monoclinic SrMnV2O7 (P21, monoclinic) by PBE+U -> heat of formation -2.45 eV atom⁻¹
trigonal NiCuSbAs (P3m1, trigonal) by PET-OMat-S (machine-learned potential) -> bulk elastic modulus 99 GPa
monoclinic H4FeNiO4 (P2/m, monoclinic) by DFT-LDA -> average volume per atom 7.0 Å3/atom
rhombohedral InBSb2 (R3m, rhombohedral), pressure: 1.5 GPa by r²SCAN -> volumetric change -2.582 %
tetragonal Li2TaNbO6 (I4mm, tetragonal), (001) biaxial strain, ε = -0.75% by PET-OMat-S+D3(BJ) (machine-learned potential) -> strain energy 1.101 meV/atom, average in-plane stress (tensile positive) -1.811 GPa
cubic HfSiO4 (F-43m, cubic) by GGA-PBEsol -> heat of formation -3.10 eV atom⁻¹; vs experiment: HfSiO4 (hafnon (zircon structure), I41/amd): formation enthalpy = -2050.6 kJ/mol (298 K, drop solution calorimetry)
IrAl3 (Pm-3m) by GGA-PBE -> average volume per atom 14.5 Å3/atom
orthorhombic TaNb2WO8 (Cmm2, orthorhombic) by MS2 (remark: doubtful: it includes the strain energy of another functional's geometry) -> heat of formation -2.48 eV atom⁻¹
hexagonal CdSmPd (P-62m, hexagonal) by r²SCAN -> density of states within about 0.2 eV of the Fermi energy 1.852 states/eV per atom, spin polarization ratio near the Fermi energy 79.04 %, largest atomic spin magnetic moment 5.651 μ_B
monoclinic Sn2GeSi3N8 (C2, monoclinic), (001) biaxial strain, ε = -0.8% by GGA-PBE -> strain energy 1.944 meV/atom, average in-plane stress (tensile positive) -3.186 GPa
MgRuO3 (Pnma) by MACE-MPA-0 (machine-learned potential) -> bulk elastic modulus 180 GPa
cubic Cs2GeCl6 (Fm-3m, cubic), (001) biaxial strain, ε = -1.5% by GGA-PBEsol -> average volume per atom 29.1 Å3/atom; vs experiment: unstrained Cs2GeCl6 (Fm-3m): volume = 29.56 Å³/atom (diffraction)